DFT results

triclinic W4Ba11O23 (space group P1, triclinic) by HSE06 => computed direct band gap 4.66 eV, computed energy gap including spin-orbit interaction 4.62 eV, theoretical density 6.64 g/cc, energy relative to the most stable decomposition products -6 meV atom⁻¹
Ag2GeSeS2 (space group Cmc21) by HSE06+D3 => computed direct band gap 1.59 eV, computed energy gap including spin-orbit interaction 1.58 eV, theoretical density 5.27 g/cc, energy relative to the most stable decomposition products 17 meV atom⁻¹
hexagonal La4SrSi3O13 (space group P63, hexagonal) by HSE06 => computed direct band gap 6.47 eV, computed energy gap including spin-orbit interaction 6.47 eV
orthorhombic Ba2CsAs5 (space group Cmc21, orthorhombic) by HSE06 => computed direct band gap 1.04 eV, computed energy gap including spin-orbit interaction 1.03 eV
β-BaZrP2O8 by HSE06 => computed direct band gap 5.75 eV, computed energy gap including spin-orbit interaction 5.66 eV
tetragonal WSr3N4 (space group P-421c, tetragonal) by HSE06 => computed direct band gap 3.34 eV, computed energy gap including spin-orbit interaction 3.22 eV
trigonal ZnMg2As2 (space group P3m1, trigonal) by HSE06 => computed direct band gap 1.44 eV, computed energy gap including spin-orbit interaction 1.07 eV
rocksalt gallium nitride (space group Fm-3m, cubic) by r²SCANh => computed direct band gap 4.24 eV, computed energy gap including spin-orbit interaction 1.95 eV, theoretical density 7.49 g/cc, energy relative to the most stable decomposition products 477 meV atom⁻¹ [expt.: GaN (hexagonal, P63mc): band gap = 3.5 eV (0 K); GaN (wurtzite, P63mc): band gap = 3.5 eV, density = 6.1 g/cm³ (300 K)]
skutterudite Ge3Ir2S3 by HSE06 => computed direct band gap 1.83 eV, computed energy gap including spin-orbit interaction 1.59 eV
wurtzite-derived magnesium germanium nitride by HSE06 => computed direct band gap 4.11 eV, computed energy gap including spin-orbit interaction 4.11 eV [expt.: MgGeN2 (Pna21): band gap = 4.28 eV (film, optical transmittance)]
cassiterite (tin dioxide) by r²SCAN => computed direct band gap 1.73 eV [expt.: band gap = 3.7 eV (rutile)]
tetragonal ZnAg2GeTe4 (space group I-4, tetragonal) by HSE06+D3 => computed direct band gap 1.05 eV, computed energy gap including spin-orbit interaction 0.83 eV, theoretical density 6.17 g/cc, energy relative to the most stable decomposition products 20 meV atom⁻¹
orthorhombic GaIn2N3 (space group Cmc21, orthorhombic) by HSE06 => computed direct band gap 1.35 eV
tetragonal Ag3SbSe4 (space group I-42m, tetragonal) by HSE06 => computed direct band gap 0.51 eV, computed energy gap including spin-orbit interaction 0.42 eV
tetragonal yttrium oxytelluride (Y2O2Te) (space group I4/mmm, tetragonal) by HSE06 => computed direct band gap 3.04 eV, theoretical density 5.87 g/cc, energy relative to the most stable decomposition products -102 meV atom⁻¹
tetragonal cadmium indium selenide (CdIn2Se4) (space group I-42m, tetragonal) by HSE06 => computed direct band gap 1.66 eV, computed energy gap including spin-orbit interaction 1.52 eV [expt.: CdIn2Se4 (P-42m): smallest direct gap = 1.72 eV (photocurrent spectral response in a photoelectrochemical cell); CdIn2Se4 (phase not stated): band gap = 1.55 eV (298 K)]
paraelectric lithium niobate by HSE06 => computed direct band gap 4.07 eV [expt.: LiNbO3 (R3c): smallest direct gap = 4.0 eV (single crystal, 298 K, direct transition)]
double perovskite NbAlCa2O6 by HSE06 => computed direct band gap 5.17 eV, computed energy gap including spin-orbit interaction 5.09 eV
monoclinic BiNa5O5 (space group C2/m, monoclinic) by HSE06 => computed direct band gap 2.64 eV
triclinic copper(II) thiocyanate (Cu(SCN)2) (space group P-1, triclinic) by HSE06 => computed direct band gap 2.27 eV [expt.: optical gap = 1.3 eV (give or take 0.1, at an unstated temperature, by diffuse reflectance, on a powder)]
tetragonal InZn2CuSe4 (space group I-42m, tetragonal) by HSE06 => computed direct band gap 1.48 eV
rhombohedral BiLuBa2O6 (space group R-3, rhombohedral) by HSE06 => computed direct band gap 3.63 eV
KCr3S5 (space group C2/m) by HSE06 => computed direct band gap 2.35 eV
body-centered cubic silver orthophosphate by HSE06 => computed direct band gap 1.91 eV, computed energy gap including spin-orbit interaction 1.76 eV, theoretical density 6.22 g/cc, energy relative to the most stable decomposition products 7 meV atom⁻¹ [expt.: density = 6.39 g/cm³]